First-principles data

cubic quadruple perovskite Mn7SrO12 | PBE+U | maximum spin magnetic moment on a single atom: 4.020 Bohr magnetons
Au2ReCl6 (R-3) | r2SCAN+rVV10 (remark: not the ground state) | maximum spin magnetic moment on a single atom: 2.419 Bohr magnetons
Mn3Ge (P63/mmc) | DFT (r2SCAN) | maximum spin magnetic moment on a single atom: 2.472 Bohr magnetons [expt.: ordered moment 2.4 μB (D0_19, for Mn, 77 K, composition Mn3.4Ge)]
Li2MnO2 (P-3m1), +1% uniaxial strain along [0001] | DFT-PBEsol | maximum spin magnetic moment on a single atom: 4.419 Bohr magnetons | ΔE vs. the undeformed cell: 0.294 meV atom⁻¹ | uniaxial stress (tension positive): 1.401 GPa
CrI2 (P21), uniaxially strained by -3% along [100] | TPSS | maximum spin magnetic moment on a single atom: 3.668 Bohr magnetons [expt.: unstrained CrI2 (Cmc21): ordered moment 2.95 μB (for Cr, 8 K, time-of-flight neutron powder diffraction)]
Cr3AlB6O15 (R3) | DFT (r2SCAN) | maximum spin magnetic moment on a single atom: 2.870 Bohr magnetons
VHfO4 (Pc), biaxially strained by -3% in the (001) plane | DFT (r2SCAN) | maximum spin magnetic moment on a single atom: 0.998 Bohr magnetons | direction-averaged in-plane stress σip (positive for tension): -12.45 GPa
SnCr2Ba3O9 (P63mc) | DFT (r2SCAN) | maximum spin magnetic moment on a single atom: 2.680 Bohr magnetons
VTa2O6 (P42/mnm) | DFT-PBE | maximum spin magnetic moment on a single atom: 2.294 Bohr magnetons
TaFePb2O6 (Fm-3m), AFM stacking of FM (001) layers | hybrid DFT (HSE06) | maximum spin magnetic moment on a single atom: 4.080 Bohr magnetons [expt.: TaFePb2O6 (alloy, R3m): ordered moment 3.08 μB (for Fe, 10 K, neutron powder diffraction)]
CoMn4Li7O12 (C2), biaxially strained by +2% in the (001) plane | DFT (LDA) (remark: not the ground state) | maximum spin magnetic moment on a single atom: 3.353 Bohr magnetons
VMoSSe3 (P3m1) | DFT-PBE | maximum spin magnetic moment on a single atom: 1.251 Bohr magnetons
CoAl2O4 (Fd-3m), -3.6% uniaxial strain along [110] | DFT (LDA) | maximum spin magnetic moment on a single atom: 2.424 Bohr magnetons | ΔE vs. the undeformed cell: 10.35 meV atom⁻¹ | uniaxial stress (tension positive): -9.846 GPa [expt.: unstrained CoAl2O4 (spinel, Fd-3m): ordered moment 1.9 μB (for Co, 3 K, neutron powder diffraction)]
PbFe2HfO6 (R3) | DFT-PBEsol | maximum spin magnetic moment on a single atom: 3.674 Bohr magnetons
CuCrO2 (C2/m), +0.5% biaxial strain in the (001) plane | PW91 | maximum spin magnetic moment on a single atom: 2.701 Bohr magnetons [expt.: unstrained CuCrO2 (R-3m): ordered moment 2.8 μB (single crystal, for Cr, 5 K, neutron diffraction)]
CrNbS2O10 (P4), +3% uniaxial strain along [100], other dimensions held | DFT-PBEsol | maximum spin magnetic moment on a single atom: 2.507 Bohr magnetons | ΔE vs. the undeformed cell: 6.637 meV atom⁻¹ | uniaxial stress (tension positive): 6.679 GPa